First-principles data

SevenNet-0 (machine-learned potential) run on MgSiN2 [R3m], +1.5% biaxial strain in the (0001) plane (remark: without LO-TO splitting) finished: highest Γ-point phonon frequency = 1054 1/cm [expt.: unstrained MgSiN2 (wurtzite-derived orthorhombic, Pna21): highest zone-centre phonon = 1026 cm⁻¹ (powder, Raman)]
GGA-PBE run on TiMo [Cmmm] finished: DOS within ~0.2 eV of EF = 1.197 states/eV per atom, ⟨vF⟩ = 4.425 10⁵ m/s
r²SCAN run on B2NP [P3m1] finished: average electron effective mass = 0.41 mₑ
GGA-PBEsol run on HfZrS4 [I-4m2] finished: lowest Γ-point phonon frequency excluding acoustic modes (imaginary reported as negative) = 30.71 1/cm
PET-OMat-S (machine-learned potential) run on In6AlP5As2 [R3m] finished: Hill shear modulus = 30.42 GPa, Hill-averaged Young's modulus = 77.58 GPa, elastic constant C11 = 103.4 GPa, elastic constant C12 = 37.08 GPa, elastic constant C13 = 30.75 GPa, elastic constant C33 = 113.4 GPa
HSE06@PBE run on K5AgTe3 [P-62m], on the lattice of K5AgSe3 finished: calculated energy gap = 2.15 eV
SCAN run on Li2NbBiO6 [R3], R3 order with 54% unlike pairs (remark: doubtful: it includes the strain energy of another functional's geometry) finished: ΔE relative to the R3 ordered structure (46% unlike pairs) = 42.71 meV/atom
HSE run on InGaZnO4 [R3m] finished: calculated energy gap = 3.10 eV [expt.: InGaZnO4 (R-3m): band gap = 3.27 eV (powder, optical gap)]